First-principles data

[Boltzmann equation in r2SCAN] monoclinic Ga2S3: coherence fraction κC/(κP + κC) at 300 K from r2SCAN BTE calculations = 1.00 %, max/min LTC anisotropy at 300 K (DFT-r2SCAN + BTE) = 1.68, smallest principal value of the lattice thermal conductivity tensor at 300 K from the Boltzmann transport equation with r²SCAN = 6.38 W/(m·K), mean ratio of phonon line width to phonon frequency at 300 K (DFT-BTE, r2SCAN) = 1.00 %, direction-averaged lattice contribution to the thermal conductivity at 300 K from Boltzmann transport theory at the r2SCAN level = 7.95 W/(m·K)
[r2SCAN with independent particles and HSE06's gap, where absorption reaches 1 per μm] ScAl2CON [P3m1] (remark: by direct transitions alone, 0.71 eV above the indirect gap): threshold energy hν for an absorption coefficient of 1 per micron = 4.02 eV
[G₀W₀@r2SCAN] MnP-type PdSi [Pnma]: τe at 2 eV (G₀W₀) = 9.6 fs, G0W0 electron inelastic mean free path at 2 eV = 7.1 nm, G0W0 electron inelastic mean free path at 5 eV = 1.8 nm, τh at 2 eV (G₀W₀) = 14.8 fs, G0W0 hole inelastic mean free path at 2 eV = 7.5 nm
[Eliashberg theory (on r2SCAN's linear response, with PBEsol's spin-orbit correction)] TiTa6Mo5 [P4/mmm], spin-orbit: if heavy: isotropic Eliashberg Tc = 4.9 K, r2SCAN superconducting critical temperature from the anisotropic Eliashberg equations with any spin–orbit coupling (SOC) correction applied = 5.3 K, EPC constant λ = 0.77, ω_log (r2SCAN, with any SOC correction) = 13.3 meV, r2SCAN electronic specific heat coefficient γ, including any spin-orbit correction = 52.97 mJ/(mol K²), clean-limit London penetration depth (r2SCAN, with any spin-orbit correction) = 45 nm
[r2SCAN] YMo2Fe5Co5 [P-1]: maximum local magnetic moment = 2.95 μ_B, magnetisation μ0M = 1.35 T, absolute value of the spin polarization at EF = 22 %, ferromagnetic stabilization energy relative to the lowest competing magnetic order = 47 meV per magnetic atom
[Boltzmann equation in PET-MAD, on a structure that the potential relaxed and DFT didn't] Mg5Te4S [I-4], temperature: 300: mean phonon thermal conductivity κph at 300 K from the Peierls-Boltzmann equation with a learned interatomic potential = 9.61 W/(m·K), MLIP-BTE lattice thermal conductivity κL in the best-conducting direction at 300 K = 9.94 W/(m·K), lattice thermal conductivity along the least conductive direction at 300 K (BTE, machine-learned potential) = 8.95 W/(m·K), κL anisotropy (max/min) at 300 K from the phonon BTE with an ML potential = 1.11, average lattice thermal conductivity without isotope scattering at 300 K from the Boltzmann transport equation with a machine-learned interatomic potential = 9.99 W/(m·K), average phonon linewidth-to-frequency ratio at 300 K from the Boltzmann transport equation with a machine-learned interatomic potential = 0.80 %
[DD-RSH-CAM with spin-orbit coupling] K2GeSi6O15 [Cc]: computed bandgap = 9.44 eV
[r2SCAN] TiMo [Cmmm]: volume per atom = 15.8 Å³/atom
[HSE06] La5Si3O13 [P63/m]: computed direct gap Eg^dir = 0.84 eV
[r2SCAN+U] Zn3MnS4 [P3m1]: bulk modulus K = 73 GPa
[r2SCAN+rVV10] GaSiO3 [I41/a]: magnetization M = 0.00 Bohr magnetons per atom
[r2SCAN] Fe3InGe2 [P6/mmm], (20-21) surface: work function Φ = 4.31 eV
[r2SCAN] cubic antiperovskite La3AlN, (2 1 1) slab: work function Φ = 2.52 eV
[HSE06] α-Al2O3: computed direct gap Eg^dir = 8.10 eV [lab value: band gap = 8.8 eV (α, 300 K)]
[r2SCAN+rVV10] CuAuTe2Se2 [P2/c]: magnetization M = 0.00 Bohr magnetons per atom
[Boltzmann equation in r2SCAN] SrTa4O10 [P1]: relative coherence contribution to the lattice thermal conductivity at 300 K (r2SCAN) = 7.21 %, max/min LTC anisotropy at 300 K (DFT-r2SCAN + BTE) = 1.49, smallest principal value of the lattice thermal conductivity tensor at 300 K from the Boltzmann transport equation with r²SCAN = 4.01 W/(m·K), mean phonon Γ/ω (r2SCAN, 300 K) = 1.8 %, direction-averaged lattice contribution to the thermal conductivity at 300 K from Boltzmann transport theory at the r2SCAN level = 5.04 W/(m·K)
[HSE06] CdAlBiTe [Pmn21]: computed bandgap = 0.71 eV
[r2SCAN] Fe7Co [R-3m], (10-10) slab: specific surface energy = 2.69 J m-2
[r2SCAN] BaBS3 [P1]: clamped-ion permittivity ε∞ computed with the r2SCAN functional = 4.43
[r2SCAN+rVV10] SnTe3 [P21/m]: magnetization M = 0.00 Bohr magnetons per atom
[r2SCAN+rVV10] K3SbS4 [I-43m]: mass density = 2.72 g/cm³, decomposition energy (negative if stable) = 6 meV per atom, E_coh per atom = 3.31 eV/atom
[r2SCAN+rVV10] fluorite-type SrCl2 [Fm-3m], (111) surface: specific surface energy = 0.31 J m-2
[r2SCAN with independent particles and HSE06's gap] Ba2Mg3H10 [C2/m]: constringence = 20.1, spread in the absorption edge across light polarizations = 0.10 eV, high-frequency dielectric constant ε∞ in the independent-particle approximation = 3.85, theoretical maximum solar cell efficiency for a film 500 nm thick = 0.0 %, optical absorption coefficient α at 589 nm = 0.00 per μm
[r2SCAN+U] PbCo2(HPO3)3 [R3m]: bulk modulus K = 79 GPa
[r2SCAN] PdS [P42/mmc]: volume per atom = 18.9 Å³/atom [lab value: PdS (P42/m): volume = 17.07 Å³/atom (diffraction)]
[HSE06] KIO4 [I41/a]: heat of formation = -0.62 eV/atom [lab value: formation enthalpy = -467.2 kJ/mol (298 K)]
[r2SCAN+U] Magnéli phase W18O49: volume per atom = 13.2 Å³/atom [lab value: volume = 13.13 Å³/atom (diffraction)]
[r2SCAN] Y2HfO5 [Pnma]: clamped-ion permittivity ε∞ computed with the r2SCAN functional = 4.56
[PBEsol] ErZn2 [Imma], wavelength: 555, thickness: 200: colour coordinate b* = 8, C* value in CIELAB colour space = 8, planar-surface αs = 38 %, visible light transmission (VLT) at 200 nm film thickness = 0.00 %, hyperbolic bandwidth = 0.00 eV, reflectance contrast between polarisations at 555 nm = 23 points
[r2SCAN] Ba3CrS5 [P63/mcm], (0001) slab: specific surface energy = 0.65 J m-2
[r2SCAN+DMFT at 600 K with a fixed double counting, paramagnetic, from the conductivity under 0.5 eV] FeCo2 [P4/mmm]: DMFT plasma energy from the partial conductivity sum rule with a cutoff of 0.5 eV = 5.48 eV
[r2SCAN] ZrSiO4 [I41/amd]: r2SCAN-BTE phonon thermal conductivity at 300 K, maximised over all directions = 24.12 W/(m·K)